Simulation summary

DFT (r2SCAN) run on Zn4ZrSnSiGeN8 (P1) finished: density = 5.838 g/cm³, average nearest-neighbor distance = 1.893 Å, unit-cell edge length a = 5.285 Å, lattice parameter b = 5.646 Å, cell parameter along the c axis = 6.522 Å, avg. distance from Sn to its 4 NNs = 2.065 Å
DFT (r2SCAN) run on rhombohedral intermetallic LiAg₂In₂ (R3̄m) finished: density = 7.727 g/cm³, average nearest-neighbor distance = 2.820 Å, unit-cell edge length a = 4.796 Å, cell parameter along the c axis = 14.64 Å, avg. distance from Li to its 8 NNs = 2.977 Å, avg. distance from Ag to its 8 NNs = 2.895 Å
DFT (PBEsol) run on monoclinic GeHfSiO₆ (P2) finished: density = 3.778 g/cm³, average nearest-neighbor distance = 1.706 Å, unit-cell edge length a = 5.356 Å, lattice parameter b = 6.134 Å, cell parameter along the c axis = 5.649 Å, lattice parameter β (conventional cell) = 117.3 °
PBE+D3(BJ) run on monoclinic ordered WSe₀.₅S₁.₅ (Cm) finished: density = 8.351 g/cm³, average nearest-neighbor distance = 2.426 Å, unit-cell edge length a = 12.40 Å, lattice parameter b = 3.188 Å, cell parameter along the c axis = 5.517 Å, lattice parameter β (conventional cell) = 98.39 °
DFT (PBE) run on monoclinic ScInGe₂O₇ (C2) finished: density = 4.786 g/cm³, average nearest-neighbor distance = 1.833 Å, unit-cell edge length a = 6.722 Å, lattice parameter b = 8.869 Å, cell parameter along the c axis = 4.982 Å, lattice parameter β (conventional cell) = 103.0 °
DFT (PBE) run on monoclinic yttrium lutetium oxide (Y₃LuO₆) (Cm) finished: density = 6.618 g/cm³, average nearest-neighbor distance = 2.249 Å, unit-cell edge length a = 13.30 Å, lattice parameter b = 3.649 Å, cell parameter along the c axis = 6.303 Å, lattice parameter β (conventional cell) = 118.1 °
DFT (PBE) run on orthorhombic ordered Sn₀.₂₅Si₀.₁₂₅Ge₀.₆₂₅ (Ima2) finished: density = 4.938 g/cm³, average nearest-neighbor distance = 2.532 Å, unit-cell edge length a = 8.419 Å, lattice parameter b = 8.438 Å, cell parameter along the c axis = 11.90 Å, avg. distance from Sn to its 4 NNs = 2.666 Å
DFT (PBEsol) run on LaYTa2O8 (C2) finished: density = 7.760 g/cm³, average nearest-neighbor distance = 1.978 Å, unit-cell edge length a = 7.048 Å, lattice parameter b = 11.12 Å, cell parameter along the c axis = 5.085 Å, lattice parameter β (conventional cell) = 129.6 °
DFT (PBE) run on tetragonal scandium titanium nitride (ScTiN₂) (P4/mmm) finished: density = 4.791 g/cm³, average nearest-neighbor distance = 2.184 Å, avg. distance from Sc to its 6 NNs = 2.188 Å, avg. distance from Ti to its 6 NNs = 2.188 Å
DFT (PBE) run on cubic Si₄Ge₃C (P4̄3m) finished: density = 3.820 g/cm³, average nearest-neighbor distance = 2.169 Å, unit-cell edge length a = 5.299 Å, avg. distance from Ge to its 4 NNs = 2.394 Å, avg. distance from C to its 4 NNs = 2.034 Å
DFT (PBEsol) run on orthorhombic intermetallic Fe₈Co₄Ni₃Pd (Pmm2) finished: density = 9.041 g/cm³, average nearest-neighbor distance = 2.457 Å, unit-cell edge length a = 3.503 Å, lattice parameter b = 5.027 Å, cell parameter along the c axis = 10.07 Å, avg. distance from Ni to its 12 NNs = 2.504 Å
DFT (PBE) run on Sr5Ca3 (I4/mmm) finished: density = 2.325 g/cm³, average nearest-neighbor distance = 4.127 Å, unit-cell edge length a = 8.277 Å, cell parameter along the c axis = 11.64 Å, avg. distance from Sr to its 12 NNs = 4.131 Å, avg. distance from Ca to its 12 NNs = 4.131 Å
PBE+D3(BJ) run on triclinic tantalum tungsten molybdenum sulfide (TaW₂MoS₈) (P1) finished: density = 7.142 g/cm³, average nearest-neighbor distance = 2.408 Å, unit-cell edge length a = 5.543 Å, lattice parameter b = 6.402 Å, cell parameter along the c axis = 6.967 Å, avg. distance from W to its 6 NNs = 2.407 Å
DFT (PBE) run on brownmillerite-type Sr₂In₂O₅ finished: density = 5.541 g/cm³, average nearest-neighbor distance = 2.189 Å, unit-cell edge length a = 15.97 Å, lattice parameter b = 6.146 Å, cell parameter along the c axis = 5.921 Å, avg. distance from Sr to its 7 NNs = 2.673 Å; vs measured: a = 15.84, b = 6.049, c = 5.81 Å (diffraction, on the paper's own axes)
DFT (r2SCAN) run on ZnF2 (P6222) finished: density = 2.532 g/cm³, average nearest-neighbor distance = 1.898 Å, unit-cell edge length a = 5.974 Å, cell parameter along the c axis = 6.580 Å, avg. distance from Zn to its 4 NNs = 1.898 Å; vs measured: ZnF2 (tetragonal, P42/mnm): density 4.95 g/cm³
PBE+D3(BJ) run on monoclinic Sn₂Mo₂Se₇S (Pm) finished: density = 6.278 g/cm³, average nearest-neighbor distance = 2.598 Å, unit-cell edge length a = 6.243 Å, lattice parameter b = 3.565 Å, cell parameter along the c axis = 12.21 Å, lattice parameter β (conventional cell) = 99.34 °
DFT (PBEsol) run on monoclinic ordered PdSi₀.₂₅Ge₀.₇₅ (Pm) finished: density = 8.991 g/cm³, average nearest-neighbor distance = 2.469 Å, unit-cell edge length a = 5.686 Å, lattice parameter b = 3.526 Å, cell parameter along the c axis = 6.187 Å, lattice parameter β (conventional cell) = 90.04 °
DFT (PBE) run on In2Ga2SbAs3 (Pm) finished: density = 5.246 g/cm³, average nearest-neighbor distance = 2.587 Å, unit-cell edge length a = 7.466 Å, lattice parameter b = 4.301 Å, cell parameter along the c axis = 14.32 Å, lattice parameter β (conventional cell) = 100.0 °
DFT (PBEsol) run on chalcopyrite lithium aluminum ditelluride finished: density = 4.064 g/cm³, average nearest-neighbor distance = 2.653 Å, unit-cell edge length a = 6.341 Å, cell parameter along the c axis = 11.75 Å, avg. distance from Al to its 4 NNs = 2.624 Å; vs measured: a = 6.351, c = 11.691 Å
DFT (PBE) run on Ag6BiSbSe6 (R3) finished: density = 6.671 g/cm³, average nearest-neighbor distance = 2.614 Å, unit-cell edge length a = 11.84 Å, cell parameter along the c axis = 8.928 Å, avg. distance from Sb to its 3 NNs = 2.633 Å, avg. distance from Bi to its 3 NNs = 2.762 Å
DFT (PBEsol) run on orthorhombic Al₃BNP₃ (Amm2) finished: density = 2.677 g/cm³, average nearest-neighbor distance = 1.962 Å, unit-cell edge length a = 3.452 Å, lattice parameter b = 7.104 Å, cell parameter along the c axis = 10.05 Å, nearest-neighbor distance averaged over Al atoms = 1.947 Å
DFT (PBE) run on trigonal manganese titanium niobium phosphide (Mn₃TiNb₂P₆) (P3̄1m) finished: density = 5.604 g/cm³, average nearest-neighbor distance = 2.390 Å, unit-cell edge length a = 5.778 Å, cell parameter along the c axis = 5.989 Å, avg. distance from Ti to its 6 NNs = 2.520 Å, avg. distance from Nb to its 6 NNs = 2.539 Å
DFT (PBEsol) run on Zn10S6TeSe3 (P1) finished: density = 4.813 g/cm³, average nearest-neighbor distance = 2.354 Å, unit-cell edge length a = 5.510 Å, lattice parameter b = 8.705 Å, cell parameter along the c axis = 8.709 Å, avg. distance from Se to its 4 NNs = 2.439 Å
DFT (r2SCAN) run on Lu3Pt3In2Sn (Amm2) finished: density = 12.97 g/cm³, average nearest-neighbor distance = 2.834 Å, unit-cell edge length a = 3.690 Å, lattice parameter b = 13.21 Å, cell parameter along the c axis = 7.656 Å, avg. distance from Sn to its 4 NNs = 2.768 Å
PBE+D3(BJ) run on SbSI (Pnma) finished: density = 5.397 g/cm³, average nearest-neighbor distance = 2.709 Å, unit-cell edge length a = 8.425 Å, lattice parameter b = 4.057 Å, cell parameter along the c axis = 10.11 Å, avg. distance from S to its 3 NNs = 2.624 Å; vs measured: density 5.33 g/cm³ (308 K, X-ray), a = 8.52, b = 4.1, c = 10.13 Å (diffraction, on the paper's own axes)
DFT (PBEsol) run on BaPbAlTaO6 (F-43m) finished: density = 8.739 g/cm³, average nearest-neighbor distance = 2.123 Å, unit-cell edge length a = 7.899 Å, avg. distance from Ba to its 12 NNs = 2.793 Å, avg. distance from Pb to its 12 NNs = 2.793 Å
DFT (PBE) run on cubic ordered Zn₀.₇₅Cd₀.₂₅O (P4̄3m) finished: density = 5.750 g/cm³, average nearest-neighbor distance = 2.040 Å, unit-cell edge length a = 4.756 Å, avg. distance from Zn to its 4 NNs = 2.017 Å, avg. distance from Cd to its 4 NNs = 2.201 Å
DFT (PBE) run on trigonal intermetallic Ni₃FePd₅Co₃ (P31m) finished: density = 9.963 g/cm³, average nearest-neighbor distance = 2.579 Å, unit-cell edge length a = 4.630 Å, cell parameter along the c axis = 8.448 Å, avg. distance from Fe to its 12 NNs = 2.616 Å, avg. distance from Pd to its 12 NNs = 2.650 Å
DFT (PBEsol) run on rhombohedral scandium aluminum gallium oxide (Sc₂AlGaO₆) (R3) finished: density = 4.544 g/cm³, average nearest-neighbor distance = 1.957 Å, unit-cell edge length a = 5.103 Å, cell parameter along the c axis = 13.74 Å, avg. distance from Al to its 6 NNs = 1.944 Å, avg. distance from Ga to its 6 NNs = 2.037 Å
DFT (PBE) run on cubic ordered In₀.₇₅Ga₀.₂₅Sb (P4̄3m) finished: density = 5.368 g/cm³, average nearest-neighbor distance = 2.780 Å, unit-cell edge length a = 6.533 Å, avg. distance from In to its 4 NNs = 2.863 Å, avg. distance from Ga to its 4 NNs = 2.730 Å
DFT (LDA) run on SrLaSi4 (P2/c) finished: density = 4.449 g/cm³, average nearest-neighbor distance = 2.575 Å, unit-cell edge length a = 6.104 Å, lattice parameter b = 6.102 Å, cell parameter along the c axis = 7.444 Å, lattice parameter β (conventional cell) = 114.2 °
DFT (PBE) run on orthorhombic HfZrW₃Ti₃Si₈ (Pmm2) finished: density = 7.852 g/cm³, average nearest-neighbor distance = 2.624 Å, unit-cell edge length a = 3.136 Å, lattice parameter b = 8.075 Å, cell parameter along the c axis = 9.934 Å, avg. distance from Zr to its 12 NNs = 2.927 Å